Calculated properties

Within r²SCAN, rhombohedral Ta₂Re₃ (R3̄m) is found to have a K_0 of 310 GPa.
Measurements on Tc (P63/mmc) find a volume of 14.30 Å³/atom (diffraction). face-centered cubic Tc was studied in r²SCAN, where its average volume per atom equals 14.2 Å^3/atom.
Within GGA-PBEsol, trigonal SrGaGeH (P3m1) is found to have a unit cell dimension a of 4.198 Å, a lattice parameter c of 4.856 Å, a D_calc of 5.176 g/cm³, a mean NN distance of 2.110 Å, a distance from hydrogen to the closest atom in its first coordination shell of 1.746 Å and a longest H bond length in the first coordination shell of 1.746 Å.
Within GGA-PBEsol, GaBP2 (R3m) is found to have a lowest zone-center optical phonon frequency (negative if imaginary) of 122.9 1/cm.
cubic ordered HgTe₀.₇₅Se₀.₂₅ (P4̄3m) was studied in GGA-PBE, where its K_0 equals 36 GPa.
Experiment gives Rb (Im-3m) at ambient pressure a C11 of 2.96 GPa (single crystal, 298 K). Experiment gives Rb (bcc (A2), Im-3m) at ambient pressure a shear modulus of 0.912 GPa. Experiment gives Rb (bcc, Im-3m) at ambient pressure a Young's modulus of 2.35 GPa (300 K, annealed) and a C12 of 2.5 GPa (298 K). Within GGA-PBEsol, bcc Rb (P = 2 GPa) is found to have a density of states within about 0.2 eV of the Fermi energy of 0.910 states/eV per atom, a mean magnitude of the group velocity on the Fermi surface of 6.305 10⁵ m/s, a Hill-averaged shear modulus G_H of 1.85 GPa, an E_VRH of 5.19 GPa, an elastic modulus C11 of 9.96 GPa and an elastic modulus C12 of 8.59 GPa.
Within PET-OMAD-S (machine-learned potential), rocksalt SrSe (Fm3̄m) is found to have a Hill-averaged shear modulus G_H of 26.73 GPa, an E_VRH of 65.73 GPa, an elastic modulus C11 of 98.91 GPa, an elastic modulus C12 of 11.27 GPa, an elastic modulus C44 of 18.98 GPa and a Poisson's ratio (Hill) of 0.229.
Within r²SCAN, VNbCN (R3m) (on the lattice of TiNbCN) is found to have a ρλ perpendicular to the c-axis of 8.125 10⁻¹⁶ Ω m² and a product of resistivity and electron mean free path along the c direction of 20.06 10⁻¹⁶ Ω m².
When unstrained BN (F-43m) is measured, the volume is 5.91 Å³/atom (diffraction). BN (F-43m) (-2% uniaxial strain along [110]) was studied in SevenNet-0 (machine-learned potential), where its average volume per atom equals 5.9 Å^3/atom.
Within GGA-PBEsol, orthorhombic HfPdSi (Pnma) is found to have a Hill-averaged shear modulus G_H of 102.0 GPa, an E_VRH of 258.8 GPa, a Poisson's ratio (Hill) of 0.268, a polycrystalline P-wave velocity of 5.408 km s⁻¹, a v_t (polycrystal) of 3.044 km s⁻¹ and a Debye temperature from elastic wave velocities of 402.4 K.
In the lab, SiO2 (α-quartz, P3121) shows a band gap of 8.9 eV. Within GW (G₀W₀@PBE), tetragonal SiO₂ (I4₁/amd) is found to have a calculated band-gap energy of 8.97 eV.
Pt2Si (I4/mmm) was studied in DFT-LDA, where its density of states within about 0.2 eV of the Fermi energy equals 0.240 states/eV per atom, its mean magnitude of the group velocity on the Fermi surface equals 10.97 10⁵ m/s, its intraband plasma frequency ω_p (isotropic average) equals 7.389 eV, its ab-plane unscreened plasma frequency equals 6.194 eV, its Drude plasma energy ħω_p along the c axis equals 9.331 eV and its directionally averaged resistivity–mean free path product equals 10.70 10⁻¹⁶ Ω m².
Ti3NbC4 (Pm-3m) was studied in GGA-PBEsol, where its D_calc equals 5.785 g/cm³, its mean NN distance equals 2.169 Å, its unit cell dimension a equals 4.339 Å, its mean bond length at the Ti site for 6-fold coordination equals 2.169 Å and its mean bond length at the Nb site for 6-fold coordination equals 2.169 Å.
Experiment gives ZrC (Fm-3m) a shear modulus of 172 GPa (single crystal, 298 K, carbon-deficient, C/Zr 0.94-0.89), a Young's modulus of 400 GPa (298 K), a C11 of 472 GPa (single crystal, 298 K, carbon-deficient, ZrC0.89 to ZrC0.94) and a C12 of 98.7 GPa (cubic, single crystal, 298 K). rock-salt ZrC (Fm-3m) was studied in GGA-PBEsol, where its density of states within about 0.2 eV of the Fermi energy equals 0.153 states/eV per atom, its mean magnitude of the group velocity on the Fermi surface equals 5.575 10⁵ m/s, its Hill-averaged shear modulus G_H equals 170.2 GPa, its E_VRH equals 411.8 GPa, its elastic modulus C11 equals 498.2 GPa and its elastic modulus C12 equals 105.9 GPa.
Within PET-MAD-S 1.6 (machine-learned potential), WV2 (Fd-3m) is found to have a K_0 of 205 GPa.
L12 YIn₃ (in the YSn₃ lattice) was studied in GGA-PBEsol (remark: doubtful), where its density of states within about 0.2 eV of the Fermi energy equals 0.462 states/eV per atom.
Measurements on unstrained SiC (F-43m) find a volume of 10.35 Å³/atom (diffraction). 3C-SiC (+0.8% strain applied along the [110] axis) was studied in DFT-LDA, where its average volume per atom equals 10.3 Å^3/atom.
Within GGA-PBE, pyrite-type PtBi₂ (remark: doubtful) is found to have a density of states within about 0.4 eV of the Fermi energy of 0.331 states/eV per atom.
As measured, Pd (Fm-3m) has a shear modulus of 46.15 GPa (cubic, 298 K), a Young's modulus of 123 GPa (polycrystal, conventional grain size), a C11 of 227.1 GPa (single crystal, 300 K), a C12 of 176 GPa (single crystal, 300 K), a C44 of 71.7 GPa (single crystal, 300 K, adiabatic) and a Poisson's ratio of 0.38. Pd was studied in GGA-PBEsol, where its Hill-averaged shear modulus G_H equals 51.26 GPa, its E_VRH equals 142.0 GPa, its elastic modulus C11 equals 243.2 GPa, its elastic modulus C12 equals 186.2 GPa, its elastic modulus C44 equals 75.91 GPa and its Poisson's ratio (Hill) equals 0.385.
Within GGA-PBEsol, InGa3P4 (P-4m2) is found to have an elastic modulus C33 of 124.5 GPa, an elastic modulus C44 of 58.60 GPa, a Poisson's ratio (Hill) of 0.257, an empirically estimated Vickers hardness of 6.971 GPa, a polycrystalline P-wave velocity of 5.692 km s⁻¹ and a v_t (polycrystal) of 3.254 km s⁻¹.
Within r²SCAN, AlB2-type LuB₂ is found to have a density of states within about 0.2 eV of the Fermi energy of 0.261 states/eV per atom, a mean magnitude of the group velocity on the Fermi surface of 7.282 10⁵ m/s, a Hill-averaged shear modulus G_H of 183.1 GPa, an E_VRH of 411.6 GPa, an elastic modulus C11 of 442.3 GPa and an elastic modulus C12 of 45.20 GPa.
Within r²SCAN, tetragonal Cu₂RhPt (I4/mmm) is found to have a calculated band-gap energy of 0.00 eV.
Within r²SCAN, ZrWSi (P3m1) is found to have an average volume per atom of 18.2 Å^3/atom.
Within GGA-PBE, cubic Sr₆SnPbO₂ (Fm3̄m) is found to have a formation energy from the elements of -1.49 eV per atom.